La1 Zr3 (space group P-6m2) was studied in mBEEF, where its density of states within about 0.2 eV of the Fermi energy equals 1.091 states/eV per atom and its average Fermi velocity equals 2.726 10⁵ m/s. Within HISS, Ce1 Ga6 Ir2 La1 (space group Amm2) ((001) plane strained biaxially by +2%, remaining dimensions unchanged) is found to have a theoretical energy band gap of 0.00 eV. Ba1 O3 Pd1 (space group P6_3mc) (uniaxially strained by +2.4% along [11-20]) was studied in r2SCAN, where its softest optical mode frequency at q = 0 (negative if unstable) equals 74.26 cm-1, its mean high-frequency relative permittivity equals 5.231 and its isotropically averaged refractive index n(λ → ∞) equals 2.287. S3 Se1 Ta1 W1 (space group P3m1) was studied in SCAN+rVV10, where its density of states within about 0.2 eV of the Fermi energy equals 0.407 states/eV per atom. Within r2SCAN, Cu4InSn (space group F-43m) is found to have an atomic volume of 15.0 Å^3/atom. O8 P2 Sr1 Zr1 (space group P-3) was studied in r2SCAN, where its atomic volume equals 14.0 Å^3/atom. Within PET-MAD-S 1.6 (machine-learned potential), Al1 Ga2 In3 P6 (space group P3m1) is found to have a bulk modulus K of 72 GPa. Within PET-MAD-S 1.6+D3(BJ) (machine-learned potential), B2NP (space group Pmc21) is found to have a Hill shear modulus of 204.8 GPa, a VRH Young's modulus of 472.0 GPa, a νH of 0.152, an empirical-model Hv of 30.92 GPa, a polycrystalline P-wave velocity of 12.47 km/s and a transverse elastic wave velocity in the polycrystal of 7.985 km/s. CsInI2 (space group R-3m) was studied in LDA (remark: without LO-TO splitting), where its highest Γ-point phonon frequency equals 78 cm-1. When EuCuSF (P4/nmm) is measured, a = 3.947, c = 8.643 Å. Within PBEsol, EuCuSF (space group P4/nmm) is found to have a mass per unit volume of 7.092 g cm⁻³, an average nearest-neighbor distance of 2.413 angstrom, a lattice parameter a of 3.839 angstrom, a c of 8.469 angstrom and a ⟨dNN⟩ (Cu site, 8-fold coordination) of 2.549 angstrom. Within HSE06, Cr1 Cu3 Se3 Te1 (space group R3m) is found to have an E_f of -0.28 eV atom⁻¹. TiRuRhSn (space group F-43m) was studied in r²SCAN-L, where its atomic volume equals 15.7 Å^3/atom. Within PET-MAD-S 1.6 (machine-learned potential), Sn2Si3C4Ge (space group P3m1) (+0.5% uniaxial strain along [11-20]) is found to have a softest optical mode frequency at q = 0 (negative if unstable) of 76.57 cm-1. In4 S4 Se1 Te1 (space group Imm2) (+4.5% shear deformation between [010] and [001]) was studied in r2SCAN (remark: without LO-TO splitting), where its highest Γ-point phonon frequency equals 346 cm-1. vanadium pentoxide (V2O5) (space group P-1) (at p = 3 GPa) was studied in r2SCAN, where its maximum phonon frequency at Γ (simulation cell) equals 1025 cm-1. Within AM05, Ge3 O2 Se4 (space group P1) (biaxial ε∥ = -2.4%, (010) plane) is found to have a theoretical energy band gap of 1.31 eV. Within PBEsol, As2 In7 P2 Sb3 (space group R3m) is found to have an atomic volume of 30.0 Å^3/atom. Within GW (G₀W₀@HSE06), K2 Mg2 P1 Sb1 (space group P4mm) is found to have a theoretical energy band gap of 2.43 eV. In the lab, InSb (F-43m) shows a band gap of 0.17 eV (298 K). zinc-blende indium antimonide (space group F-43m) was studied in WC, where its theoretical energy band gap equals 0.00 eV. zinc-blende ZnS ((110) plane strained biaxially by +2%, remaining dimensions unchanged) was studied in MS-PBEl, where its strain-induced change in total energy equals 9.762 meV atom⁻¹ and its average in-plane stress (tensile positive) equals 3.634 GPa. Within HSE06, Hg1 Mg5 O6 (space group C2/m) (remark: without LO-TO splitting) is found to have a highest Γ-point phonon frequency of 593 cm-1. Within PBEsol, K2CsNbO4 (space group I-4) is found to have a mass per unit volume of 3.321 g cm⁻³, an average nearest-neighbor distance of 2.186 angstrom, a lattice parameter a of 5.678 angstrom, a c of 11.41 angstrom and a ⟨dNN⟩ (Cs site, 4-fold coordination) of 2.857 angstrom. Cu2 S3 Te1 V1 (space group Cm) was studied in PBEsol+DMFT, where its largest paramagnetic-state d-shell local moment at long times equals 0.106 Bohr magnetons, its largest instantaneous d-shell magnetic moment equals 1.760 Bohr magnetons and its effective mass enhancement equals 1.019. Within BLYP, Au1 Ba1 Cu1 (space group P-6m2) is found to have a Debye temperature derived from elastic moduli of 175.9 K. MgHfAgZn (space group F-43m) was studied in PET-OMat-S (machine-learned potential), where its softest optical mode frequency at q = 0 (negative if unstable) equals 111.0 cm-1. SrNiCuZn (space group R3m) was studied in BLYP, where its E_f equals -0.30 eV atom⁻¹. S1 Se2 Te1 Zn4 (space group Pmm2) (+2.4% shear deformation between [100] and [010]) was studied in MS0, where its strain-induced change in total energy equals 1.481 meV atom⁻¹ and its shear component of the stress tensor equals 0.717 GPa. Mg4ZnO5 (space group Immm) (-3% biaxial strain in the (010) plane, other dimensions held) was studied in DD-PBE0, where its theoretical direct band gap equals 7.163 eV. Al2 S2 Se1 (space group Immm) was studied in optB88-vdW, where its E_f equals -1.05 eV atom⁻¹. Within PET-MAD-S 1.6 (machine-learned potential), Ca1 Mg1 P2 Sr1 (space group Cmc2_1) is found to have a bulk modulus K of 46 GPa. Au1 Mg3 N1 (space group Pm-3m) was studied in PET-OMAD-S (machine-learned potential), where its softest optical mode frequency at q = 0 (negative if unstable) equals 115.5 cm-1. AgTl2AlF6 (space group Fm-3m) was studied in SevenNet-l3i5 (machine-learned potential), where its E_f equals -2.42 eV atom⁻¹.